DFT results

gamma′-Pt<sub>3</sub>Al (+0.8% biaxial strain in the (110) plane) was studied in DFT-PBEsol, where its mean atomic volume equals 14.7 Å3/atom.
Experimentally, unstrained AgInSe2 (I-42d) has a band gap of 1.2 eV. tetragonal silver indium diselenide (-1.5% uniaxial strain along [110]) was studied in WC, where its calculated E<sub>gap</sub> equals 0.00 eV.
Within DFT-HSE06, ZrNbRuC (P-6m2) is found to have a calculated E<sub>gap</sub> of 0.00 eV.
Ni<sub>2</sub>GaSb (nickel gallium antimonide) (P-6m2) (on the lattice of Ni2SnSb) was studied in DFT-PBEsol, where its (ρλ)_ab equals 7.221 10⁻¹⁶ Ω m² and its ρλ figure of merit for c-axis transport equals 17.22 10⁻¹⁶ Ω m².
wurtzite zinc sulphide (P6<sub>3</sub>mc) (+2.25% shear strain between [0001] and [11-20]) was studied in PET-OMat-S (machine-learned potential), where its energy relative to the unstrained structure equals 0.959 meV/atom and its τ<sub>shear</sub> equals 0.676 GPa.
Within DFT-r2SCAN, Hg<sub>5</sub>SSe<sub>3</sub>Te (Imm2) is found to have a formation energy of -0.23 eV per atom.
ZrTiGe2O8 (Immm) was studied in DD-r²SCANH, where its calculated direct gap E<sub>g</sub>,dir equals 3.847 eV.
As measured, PbSnO3 (Fd-3m) has a volume of 15.39 Å³/atom (diffraction). PbSnO3 (R-3) was studied in HSEsol+SOC, where its mean atomic volume equals 17.4 Å3/atom.